Simulation summary

ordered AlP0.5As0.5 (R3m), -1.2% biaxial strain in the (0001) plane | DFT-PBE | lowest q = 0 optical phonon frequency ν_opt (minus sign if imaginary): 88.66 cm⁻¹ | ⟨ε∞⟩: 8.741
InAl2Bi3 (P3m1) | DFT-PBEsol | lowest q = 0 optical phonon frequency ν_opt (minus sign if imaginary): 24.40 cm⁻¹
TiTaGe2Si2 (F222) | PET-OMat-S (machine-learned potential) | lowest q = 0 optical phonon frequency ν_opt (minus sign if imaginary): 126.4 cm⁻¹
NiAs-type MnSb | PET-OMat-S (machine-learned potential) | lowest q = 0 optical phonon frequency ν_opt (minus sign if imaginary): 113.0 cm⁻¹
ZrN (P63/mmc), -3% uniaxial strain along [1-100], other dimensions held | SevenNet-l3i5 (machine-learned potential) | lowest q = 0 optical phonon frequency ν_opt (minus sign if imaginary): 175.7 cm⁻¹
RuAl2 (I4/mmm), -0.5% biaxial strain in the (001) plane | optB88-vdW | lowest q = 0 optical phonon frequency ν_opt (minus sign if imaginary): 241.6 cm⁻¹
PtNi5Al2 (R-3m) | PET-OMat-S (machine-learned potential) | lowest q = 0 optical phonon frequency ν_opt (minus sign if imaginary): 77.98 cm⁻¹
omega-Ti | PET-MAD-S 1.6 (machine-learned potential) | lowest q = 0 optical phonon frequency ν_opt (minus sign if imaginary): 146.2 cm⁻¹
Si (Ia-3), +1% biaxial strain in the (001) plane | SCC-DFTB (tight binding) | lowest q = 0 optical phonon frequency ν_opt (minus sign if imaginary): 171.7 cm⁻¹
PbFCl-type SrFBr | DFT-PBEsol | lowest q = 0 optical phonon frequency ν_opt (minus sign if imaginary): 90.93 cm⁻¹ | ⟨ε∞⟩: 3.329 | long-wavelength index of refraction (isotropic average): 1.825 | birefringence (ne − no): -0.041; vs observed: refractive index 1.728 (powder, at 589 nm, in the basal plane, grain immersion in white light)
cubic K3Sb, at 4 GPa | DFT (LDA) | lowest q = 0 optical phonon frequency ν_opt (minus sign if imaginary): 92.99 cm⁻¹
quartz-type GeO2, +0.75% uniaxial strain along [1-100] | DFT-PBEsol | lowest q = 0 optical phonon frequency ν_opt (minus sign if imaginary): 114.8 cm⁻¹ | ⟨ε∞⟩: 3.167 | long-wavelength index of refraction (isotropic average): 1.780; vs observed: unstrained GeO2 (P42/mnm): electronic permittivity 4.1 (in the basal plane); unstrained GeO2 (quartz, P3121): refractive index 1.735